Within r²SCAN, α-cristobalite GeO$_2$ (P4$_1$2$_1$2) is found to have a G$_{Hill}$ of 25.77 GPa, an isotropic Young's modulus in the Voigt–Reuss–Hill (VRH) scheme of 54.50 GPa, a stiffness matrix element C11 of 48.89 GPa, a stiffness matrix element C12 of 2.52 GPa, a stiffness matrix element C13 of 9.65 GPa and a stiffness matrix element C33 of 43.19 GPa. In the lab, GeO2 (amorphous) shows a Young's modulus of 43.1 GPa. In the lab, GeO2 (rutile structure, P42/mnm) shows a shear modulus of 150.8 GPa (298 K, isotropic average).
Within GGA-PBE, KBiHf$_2$O$_6$ (C2/m) is found to have a compression modulus of 80 GPa.
L10 NiFe ((001) plane strained biaxially by +1%, remaining dimensions unchanged) was studied in EAM (force field), where its strain-induced change in total energy equals 4.207 meV/atom and its mean biaxial stress (tension positive) equals 6.318 GPa.
Within optB88-vdW, InTe (R3m) (keeping the InSe lattice) (remark: doubtful: the gap is so narrow that the bands may be crossed or inverted) is found to have a calculated minimum direct energy gap of 0.891 eV. As measured, unstrained InTe (I4/mcm) has a band gap of 0.22 eV (polycrystal, optical absorption).